Computed values

Crystal, Space group, System, Functional, Remark, Result, experimental value
Hf3 O8 Zr1, P-42m, -1% biaxial strain parallel to (001), PBEsol, -, volume per atom 10.7 Å^3/atom, -
Mo3WTe8, Imm2, +2% biaxial strain in the (010) plane, rev-vdW-DF2, -, calculated minimum direct band gap 0.837 eV, -
Mo1 S2 Se2 W1, P3m1, -0.5% biaxial strain parallel to (0001), optB88-vdW, -, direction-averaged hole mass mh (harmonic mean) 0.788 m₀, -
As1 Ca1 I1 Zn1, Pmm2, -, PBEsol, -, ΔHf -0.72 eV per atom, -
In1 N3 Sc1 Y1, I4mm, "+2% (100) biaxial strain, out-of-plane dimension fixed", GLLB-SC, -, me* 0.22 m₀, -
GaAlInB5N8, Pm, -, PBEsol, -, calculated minimum direct band gap 2.548 eV, -
C1 Mo3 N3 Ti1, P3m1, shear strain of +3.38% between the [1-100] and [0001] directions, LDA, -, "near-Fermi-level density of states (DOS, window half-width ≈ 0.2 eV) 0.304 states/eV per atom; strain energy per atom 9.135 meV per atom; τ 8.876 GPa", -
Hf4Zr2C3N3, Cm, +2.4% biaxial strain in the (010) plane, PBE, -, a-axis length 17.38 Å; b-axis length 3.231 Å; c-axis length 5.800 Å; D_calc 10.54 g/cc; mean nearest-neighbor separation 2.295 Å; smallest first-neighbour distance of zirconium 2.304 Å, -
O8 Si3 Zr1, P2/m, -, r2SCAN+D3(BJ)-ATM, -, "arithmetic mean of the Voigt and Reuss shear moduli 171.7 GPa; VRH Young's modulus 428.6 GPa; Poisson's ratio (Hill) 0.248; vL (polycrystal) 10.45 km s⁻¹; speed of sound (shear waves, polycrystal) 6.044 km s⁻¹", -
PtRh4Al5, P4/m, -, PW91, -, "near-Fermi-level density of states (DOS, window half-width ≈ 0.2 eV) 0.268 states/eV per atom", -
Co1 Fe3 Ni1 Pt1, P3m1, -2.25% biaxial strain parallel to (0001), PBEsol, -, total magnetic moment per atom 1.52 Bohr magnetons per atom, -
Mg1 S2, R-3m, initial structure: R-3m, revPBE+D4, without LO-TO splitting, highest optical phonon frequency at Γ 523 1/cm, -
In2Al5P7, R3m, -, PET-OMAD-S (machine-learned potential), without LO-TO splitting, highest optical phonon frequency at Γ 454 1/cm, -
CuV2O6, C2/m, -, PBE, -, average nearest-neighbor distance at the 6-coordinate Cu site 2.137 Å, -
cryolite-type Na3ScCl6, -, -2.4% biaxial strain parallel to (001), PET-OMAD-S (machine-learned potential), -, strain energy per atom 4.115 meV per atom; ⟨σ∥⟩ (tension positive) -1.192 GPa, -
Bi2 S3 Sb2 Te3, Cm, +2% biaxial strain parallel to (010), PBE+D3(BJ), -, direction-averaged hole mass mh (harmonic mean) 0.251 m₀; strain energy per atom 4.171 meV per atom; ⟨σ∥⟩ (tension positive) 1.111 GPa, -
Al2 Li1 Rh1, Fm-3m, -, PBE, -, volume per atom 13.7 Å^3/atom, volume 13.35 Å³/atom (diffraction)
Ge2 Pb1 Sn1 Te5, P3m1, "P3m1 ordering, 10% unlike pairs", MS2, -, "near-Fermi-level density of states (DOS, window half-width ≈ 0.4 eV) 0.511 states/eV per atom", -
ScInGa2O6, R3, -, PBEsol, -, volume per atom 10.9 Å^3/atom, -
bismuth(III) phosphate (BiPO4), Cmcm, -, PBE+D3, -, volume per atom 13.6 Å^3/atom, BiPO4 (P21/m): volume 13.44 Å³/atom (diffraction)
Sn4S5Se3, Cm, -0.8% biaxial strain in the (001) plane, HSE06@PBE, -, calculated minimum direct band gap 1.214 eV, "unstrained SnS1.25Se0.75 (alloy, P-3m1): optical gap 1.71 eV (300 K, piezoreflectance)"
Mo1 Nb1 W1, Fmm2, +3.6% biaxial strain parallel to (001), PBEsol, -, volume per atom 16.7 Å^3/atom, -
Hg1 Pt2 Te3, P-3m1, "-3% (0001) biaxial strain, out-of-plane dimension fixed", MACE-MPA-0 (machine-learned potential), -, strain energy per atom 22.69 meV per atom; ⟨σ∥⟩ (tension positive) -4.904 GPa, -
Ti3SiSe8, C2/m, -, LDA, -, calculated band gap 0.00 eV, -
SnPbSSe, P3m1, -, PBEsol, -, ΔHf -0.43 eV per atom, -
Cd3 Pt3 Sn2, Pm, +1% strain applied along the [001] axis, PBEsol, -, volume per atom 19.2 Å^3/atom, -
Mo1 Ni4, I4/m, -, PBEsol, -, D_calc 9.786 g/cc; mean nearest-neighbor separation 2.501 Å; a-axis length 5.654 Å; c-axis length 3.511 Å; average nearest-neighbor distance at the 12-coordinate Mo site 2.516 Å, "a = 5.73, c = 3.57 Å (D1a)"
carbon (C), Ia-3, +1.2% biaxial strain parallel to (110), PBE0@PBE, -, calculated minimum direct band gap 4.333 eV, "unstrained C (diamond, Fd-3m): smallest direct gap 7.4 eV (300 K)"
Cd1 Mg2 S4 Zn1, I-42m, -, LDA, -, volume per atom 21.9 Å^3/atom, -
S5 Sb1 Ta1, I4mm, -, PBEsol, -, volume per atom 33.0 Å^3/atom, -
tetragonal PTO, -, -, LDA, -, volume per atom 12.0 Å^3/atom, "volume 12.68 Å³/atom (298 K, diffraction)"
Cd4 Hg1 Mg3 Se8, Pm, -2% biaxial strain parallel to (010), revPBE+D3, -, calculated band gap 1.18 eV, -